Computed values

MgCdZnO3 (space group P-3m1, No. 164), -3% uniaxial strain along [0001] by PBEsol => atomic volume 10.5 A^3/atom
K2GeSeTe (space group P21/m, No. 11) by LDA => atomic volume 33.4 A^3/atom
SrLu2Se4 (space group Fd-3m) by PBEsol => atomic volume 30.1 A^3/atom
Mg4ZnCdO6 (space group C2/m, No. 12) by LDA => atomic volume 9.8 A^3/atom
In4AsP3 (space group Pm-3m, No. 221), +2% uniaxial strain along [110] by PET-OMat-S (machine-learned potential) => atomic volume 22.0 A^3/atom
Lu2S2Te (space group P-3m1, No. 164) by r2SCAN+D3(BJ)+SOC => atomic volume 24.7 A^3/atom
Si5GeSn4 (space group R3m), at 2 GPa by PBEsol => atomic volume 25.0 A^3/atom
CdO (space group Fm-3m, No. 225), -1.2% biaxial strain in the (001) plane by PBEsol => atomic volume 12.9 A^3/atom; vs experiment: unstrained CdO (Fm-3m): volume = 12.95 Å³/atom (diffraction)
Cu2In (space group Cmcm, No. 63), at 4 GPa by HISS => atomic volume 14.5 A^3/atom
InGaAl2P4 (space group R3m, No. 160) by r²SCAN => atomic volume 21.7 A^3/atom
NaLi2SbBr6 (space group R-3, No. 148) by HSE06 => atomic volume 29.3 A^3/atom
AgBTe2 (space group Cc, No. 9), at 4 GPa by LDA => atomic volume 21.8 A^3/atom
SrTe (space group P63/mmc, No. 194), at 1.5 GPa by PBEsol => atomic volume 35.2 A^3/atom
ZnSiPAs (space group I212121, No. 24) by PET-OMAD-S+D3(BJ) (machine-learned potential) => atomic volume 19.4 A^3/atom
La2PdCuGe2 (space group P-6m2, No. 187), +2.4% uniaxial strain along [1-100] by SevenNet-0 (machine-learned potential) => atomic volume 22.7 A^3/atom
Cs2MoO2S2 (space group C2/c), -3.6% biaxial strain in the (001) plane by MACE-MPA-0 (machine-learned potential) => atomic volume 29.4 A^3/atom
NbRh3Cd2 (space group P4/mmm, No. 123) by PBEsol => atomic volume 15.9 A^3/atom
HgPSeS2 (space group C2/m, No. 12) by optB88-vdW => atomic volume 24.4 A^3/atom
Sn2GePb9 (space group P3m1) by LDA => atomic volume 35.0 A^3/atom
famatinite (Cu3SbS4) by r²SCAN => atomic volume 19.4 A^3/atom; vs experiment: volume = 19.49 Å³/atom (diffraction)
P2Se3 (space group P-3m1, No. 164) by MACE-MPA-0+D3(BJ) (machine-learned potential) => atomic volume 21.0 A^3/atom
CdZn4Se2Te3 (space group R3m, No. 160), +2% uniaxial strain along [1-100] by PET-OMat-S (machine-learned potential) => atomic volume 28.7 A^3/atom
ZrTiSb (space group P4/nmm) by LDA => atomic volume 19.5 A^3/atom
Hf3ZrV2N6 (space group P-6m2, No. 187) by MACE-MPA-0 (machine-learned potential) => atomic volume 10.8 A^3/atom
HfIrCuIn (space group F-43m) by LDA => atomic volume 16.0 A^3/atom
HfSn5Se12 (space group C2, No. 5) by PBE0 (remark: doubtful: it relaxed to a cell whose proportions differ from the given one's by over 8%) => atomic volume 37.3 A^3/atom
ScTi2Co3 (space group P4/mmm) by PBEsol => atomic volume 13.3 A^3/atom
ZnCdHfO4 (space group Amm2) by MACE-MPA-0 (machine-learned potential) => atomic volume 13.3 A^3/atom
ZrSe2Br2 (space group C2/m, No. 12) by rVV10 => atomic volume 27.9 A^3/atom
1T-NbSe2 by GFN1-xTB (tight binding) => atomic volume 17.3 A^3/atom; vs experiment: NbSe2 (P-6m2): volume = 21.56 Å³/atom (diffraction)
MgZnSe2 (space group R3m), +3% biaxial strain in the (0001) plane by PBEsol => atomic volume 25.1 A^3/atom
InGaP2 (space group Cmmm) by GFN1-xTB (tight binding) => atomic volume 25.4 A^3/atom